First-principles data

Task: estimate the r2SCAN + spin-orbit coupling result for CsCu2AtCl2 in P21/m, No. 11.
Answer: magnitude of the valence-band spin splitting 0.00 meV, coefficient α of the SOC-induced valence-band spin splitting 0.00 eV Å, conduction-band spin splitting Δ_c 0.00 meV and linear spin-splitting coefficient of the conduction band 0.00 eV Å

Task: estimate the r2SCAN+rVV10 result for NaSrI2Br in P21/m, No. 11.
Answer: n-type DOS effective mass 0.90 mₑ, conduction band effective density of states N_c at 300 K 2.1e+19 cm⁻³, energy separation to the next conduction band 0.01 eV, effective mass of holes 2.7 mₑ, m*_DOS,h 4.1 mₑ and effective valence band density of states (300 K) 2e+20 cm⁻³

Task: estimate the r2SCAN meta-GGA result for Ba6PdAu in R-3, No. 148.
Answer: enthalpy of formation -0.39 eV/atom

Task: estimate the r2SCAN meta-GGA result for LaCu2GaP in I4mm, No. 107.
Answer: g(E_F) 0.27 per eV per atom

Task: estimate the r2SCAN meta-GGA result for La3BiO3 in C2/m.
Answer: hole effective mass along b 0.13 mₑ, valence-band hole effective mass at an angle of 17° to c 4.2 mₑ and m* of holes at 17° from the normal to (100) 11 mₑ

Task: estimate the r2SCAN meta-GGA result for Na2CuP2O7 in P21/c.
Answer: atomic volume 12.5 Å^3/atom
When it is measured, the volume is 12.65 Å³/atom (diffraction).

Q: What does r2SCAN meta-GGA give for Ho2Ni3B6 in Cmmm, No. 65 (remark: 4f levels left out)?
A: The calculated electronic band gap is 0.00 eV.

Task: estimate the HSE06 hybrid DFT result for CuPtO2 in Pmna, No. 53.
Answer: calculated direct band gap 2.85 eV and calculated band gap with SOC 2.37 eV

Task: estimate the r2SCAN meta-GGA result for Hf4BiAsP2 in P-6m2 (remark: metallic, and in good metals electrons carry most of the heat).
Answer: electronic thermal conductivity κ_e at 300 K estimated using the Wiedemann-Franz law 21 W m-1 K-1, K/μ 1.70, longitudinal sound velocity 4.62 km s⁻¹, transverse acoustic velocity 2.65 km s⁻¹, average elastic wave velocity v_m 2.95 km s⁻¹, Debye temperature θ_D 324 K and κ_ph,min 0.75 W m-1 K-1

Task: estimate the r2SCAN meta-GGA result for CuSbSe in Pnma, No. 62.
Answer: number of electrons in occupied 3d states per Cu atom 9.8, band center ε_3d − E_F of occupied Cu states -2.69 eV, number of electrons in occupied 5s states per Sb atom 1.7, band center ε_5s − E_F of occupied Sb states -9.95 eV, number of electrons in occupied 5p states per Sb atom 3.1 and band center ε_5p − E_F of occupied Sb states -4.06 eV

Task: estimate the r2SCAN + spin-orbit coupling result for BaYF6 in P-1, No. 2.
Answer: magnitude of the valence-band spin splitting 0.00 meV, coefficient α of the SOC-induced valence-band spin splitting 0.00 eV Å, conduction-band spin splitting Δ_c 0.00 meV and linear spin-splitting coefficient of the conduction band 0.00 eV Å

Task: estimate the r2SCAN+U result for MnO(OH) in Pnma.
Answer: E_above_hull 0.0 meV per atom and density ρ 4.12 g/cc
In the lab, it shows a density of 4.144 g/cm³ (groutite, measured specific gravity).